## cubic GaAs, +3% (001) biaxial strain, out-of-plane dimension fixed
DFT (PBEsol) results
⟨d_NN⟩: 2.500 Å
minimum first-shell distance around As: 2.500 Å
maximum distance from As to its first-shell neighbors: 2.500 Å

## ordered HgS₀.₅Te₀.₃₇₅Se₀.₁₂₅ (space group P3m1)
DFT (PBEsol) results
remark: doubtful: it includes the strain energy of another functional's geometry
formation energy from the elements: -0.15 eV per atom

## Th₂InH₄ (space group I4/mcm)
r2SCAN meta-GGA results
formation energy from the elements: -0.56 eV per atom

## SrGaGeH (space group P3m1)
PET-OMat-S (machine-learned potential) results
mean atomic volume: 19.6 Å³/atom

## HfTe₂ (space group P3̄m1), -4.5% uniaxial deformation along [11̄00]
PBE+D3(BJ) results
density of states within about 0.2 eV of the Fermi energy: 0.321 states/eV per atom
avg. Fermi velocity v_F: 5.568 10⁵ m/s
strain energy: 13.42 meV atom⁻¹
axial stress under uniaxial loading (tensile positive): -3.324 GPa

## KNaNiF₄ (space group Fmm2)
DFT (PBE) results
lattice constant a: 5.675 Å
lattice constant b: 5.676 Å
unit-cell parameter c: 12.60 Å
crystal density: 3.221 g/cm³
⟨d_NN⟩: 2.137 Å
minimum first-shell distance around Ni: 1.975 Å

## Cs₂YAgCl₆ (space group Fm3̄m), biaxially strained by -2% in the (001) plane
DFT (PBEsol) results
mean atomic volume: 28.9 Å³/atom

## cubic perovskite KTaO₃, biaxially strained by +1.6% in the (001) plane
DFT (PBEsol) results
crystal density: 6.823 g/cm³
⟨d_NN⟩: 2.172 Å
minimum first-shell distance around O: 1.985 Å
maximum distance from O to its first-shell neighbors: 2.027 Å
lattice strain perpendicular to the (001) planes: -0.526 %
experiment: unstrained KTaO3 (cubic, Pm-3m): density = 7.015 g/cm³ (single crystal)

## MoNbCN (space group P3m1)
PET-OMAD-S (machine-learned potential) results
VRH shear modulus G: 198.0 GPa
Hill-averaged Young's modulus: 491.6 GPa
elastic stiffness coefficient c11: 544.5 GPa
elastic stiffness coefficient c12: 186.9 GPa
elastic stiffness coefficient c13: 168.7 GPa
elastic stiffness coefficient c33: 736.5 GPa

## ordered Mg₀.₃₇₅Cd₀.₁₂₅Zn₀.₅Te (space group Pm)
MACE-MPA-0 (machine-learned potential) results
mean atomic volume: 32.5 Å³/atom

## ordered Ge₀.₅Sn₀.₅S₀.₅Se₀.₅ (space group R3m)
optB88-vdW results
formation energy from the elements: -0.44 eV per atom

## ordered ZnS₀.₅Se₀.₅ (space group Cm)
DFT (PBEsol) results
formation energy from the elements: -0.73 eV per atom

## Pr₂O₃ (space group P3̄m1)
r2SCAN meta-GGA results
magnetic moment per atom: 0.80 μB per atom

## Hf₂TiN₃ (space group P3̄m1), biaxially strained by +4.5% in the (0001) plane
PET-OMAD-S (machine-learned potential) results
mean atomic volume: 11.2 Å³/atom

## WN (space group P6₃mc)
WC results
density of states within about 0.2 eV of the Fermi energy: 0.685 states/eV per atom
avg. Fermi velocity v_F: 3.949 10⁵ m/s

## Ni₉Al₂Ge (space group P4/mmm), biaxially strained by +2.25% in the (100) plane
DFT (PBEsol) results
remark: doubtful
density of states within about 0.4 eV of the Fermi energy: 0.793 states/eV per atom
electron spin polarization in an energy window around E_F: -19.62 %
half-trace of the in-plane stress tensor (compression negative): 4.372 GPa

## CdCl₂, freestanding sheet
DFT (PBEsol) results
E_vac − E_CBM: 3.95 eV

## TaSbI (space group P6̄m2)
PBE+D3(BJ) results
mean atomic volume: 25.3 Å³/atom

## In3GaP4 (space group P-43m)
PBEsol+D3(BJ) results
calculated E_g^dir: 0.741 eV
experiment: In0.75Ga0.25P (P63mc): band gap = 1.6 eV (nanostructure, 10 K, photoluminescence assigned to band-to-band emission)

## MoSeTe (space group R3m)
LDA (VWN) results
calculated energy band gap: 0.54 eV

## vacancy-ordered double perovskite Cs₂TiCl₆, P = 2 GPa
PET-OMat-S (machine-learned potential) results
mean atomic volume: 28.5 Å³/atom
experiment: Cs2TiCl6 (Fm-3m) at ambient pressure: volume = 29.64 Å³/atom (diffraction)

## ZrTiSi2 (space group Pmn21), +0.5% biaxial strain in the (001) plane
DFT (PBEsol) results
density of states within about 0.2 eV of the Fermi energy: 0.289 states/eV per atom
strain energy: 0.557 meV atom⁻¹
half-trace of the in-plane stress tensor (compression negative): 1.618 GPa

## Sn₇S₂Se₅ (space group C2/m)
PET-MAD-S 1.6 (machine-learned potential) results
VRH shear modulus G: 25.98 GPa
Hill-averaged Young's modulus: 66.59 GPa

## ZrWSn2S8 (space group C2/m), +2.25% shear strain between [010] and [001]
DFT (PBEsol) results
density of states within about 0.4 eV of the Fermi energy: 0.384 states/eV per atom